Sc3ZrC3 (Amm2) by r2SCAN+rVV10 => largest site-resolved magnetic moment 0.07 μB, saturation magnetisation μ_0M_s 0.11 T, unsigned degree of spin polarisation at E_F 34 %
Tm2O2Se (I4/mmm) by r²SCAN => mean atomic volume 16.7 A^3/atom
hexagonal La2O3 by r²SCAN => mean atomic volume 16.4 A^3/atom [measured: La2O3 (Ia-3): volume 18.62 Å³/atom (diffraction)]
roaldite (Fe4N) by r²SCAN => smallest principal value of the plasma frequency tensor 3.20 eV, largest principal plasma frequency 3.20 eV, v_F (rms) 3.03 10⁵ m/s, ρλ product 17.2 10⁻¹⁶ Ω m², minimum ρλ over the transport axes 17.2 10⁻¹⁶ Ω m², resistivity times electron mean free path along the axis where the product is largest 17.2 10⁻¹⁶ Ω m²
NiAs-type ScTe by r²SCAN => r2SCAN electron-phonon resistivity at 300 K in the lowest-resistivity direction 28.04 μΩ cm, maximum-to-minimum directional resistivity ratio from the r²SCAN functional 2.17, electrical resistivity due to phonon scattering at 77 K, calculated with Ziman's formula and the r2SCAN functional 7.24 μΩ cm, temperature coefficient of the phonon-limited resistivity at 300 K in r2SCAN 0.36 % per K, electron transport lifetime τ_tr at 300 K (Drude model, r2SCAN) 11.4 fs, ħω_p (r²SCAN) 3.13 eV
OsS2 (Pnnm) by r²SCAN => ρ_calc 9.06 g/cm^3, formation energy with respect to competing phases 27 meV atom⁻¹, crystal binding energy relative to isolated atoms 5.15 eV per atom [measured: OsS2 (Pa-3): cohesive energy 5.19 eV per atom; OsS2 (erlichmanite (pyrite type), Pa-3): density 9.59 g/cm³ (calculated from X-ray cell)]
Sr2Mg3PtZn4 (P4mm) by GGA-PBEsol => ρ_calc 5.34 g/cm^3, N(E_F) 0.60 per eV per atom
Ca2Hg3Zn2F10 (P-1) by HSE => theoretical bandgap energy 3.02 eV